Computed values

compound, space group, system, theory, remark, result, experimental value
Hg2S2SnTe, "I4/mmm, no. 139", -, r²SCAN, -, lattice constant a 4.285 angstrom; unit-cell parameter c 16.42 angstrom; D_calc 7.842 g/cm³; average nearest-neighbor distance 2.648 angstrom; shortest Sn–neighbor distance in the first coordination shell 2.747 angstrom; first-shell Sn bond distance (max.) 3.030 angstrom, -
Hf2CoSi2, C2/m, "+3% biaxial strain in the (001) plane, other dimensions held", BEEF-vdW, -, density of states within about 0.2 eV of the Fermi energy 0.691 states/eV per atom, -
MgY, "Pm-3m, no. 221", cell parameters taken from MgLa, HSE12+SOC, doubtful, νH 0.166, -
CaCoGe, "P4/nmm, no. 129", -, HSE, -, bulk modulus 41 GPa, -
BFe6P2, "P-62m, no. 189", ISPIN = 1, r²SCAN, -, mean atomic volume 9.8 Å3/atom, -
Ba2Zn2Sn, C2/c, -, SOGGA, doubtful: it includes the strain energy of another functional's geometry, enthalpy of formation -0.34 eV/atom, -
Ag6BiNi3Sn2, "P3m1, no. 156", -, GGA-PBEsol, -, mean atomic volume 17.0 Å3/atom, -
Hf2FeIr2CoGa2, P-4m2, -, HSE, -, net spin moment 0.13 Bohr magnetons per atom, -
NbSeSH, R3m, -4.5% uniaxial strain along [11-20], PET-OMat-S+D3(BJ) (machine-learned potential), -, mean atomic volume 15.1 Å3/atom, -
Pb5Se6, "C2/m, no. 12", cell parameters taken from Sn5Se6, BLYP, -, calculated VBM–CBM gap 0.00 eV, -
carbon dioxide (CO2), "Pa-3, no. 205", at a pressure of 4 GPa, r²SCAN+D3(BJ), -, conduction-band effective mass 0.78 m_e, -
GaNSiSr2, "P21/m, no. 11", -, r²SCAN, -, mean atomic volume 23.2 Å3/atom, -
mercuric cyanamide (HgCN2), "P21/c, no. 14", biaxially strained by -1.5% in the (001) plane, r²SCAN+rVV10, -, mean atomic volume 14.9 Å3/atom, unstrained HgCN2 (P21/c): volume = 15.25 Å³/atom (diffraction)
Ta3W2Ru3, Imm2, -, r²SCAN, -, enthalpy of formation -0.02 eV/atom, -
carbon disulphide (CS2), "P42/mnm, no. 136", -, GLLB-SC, doubtful, conduction-band effective mass 1.59 m_e, -
3R-copper(I) aluminate, -, +2% axial strain in the [0001] direction, HSE, doubtful: two programs disagree under PBEsol, hole eff. mass (directional harmonic avg.) 2.757 m_e, "unstrained CuAlO2 (delafossite 3R, R-3m): hole mass = 0.9 m_e (single crystal, in the basal plane, 300 K, ARPES)"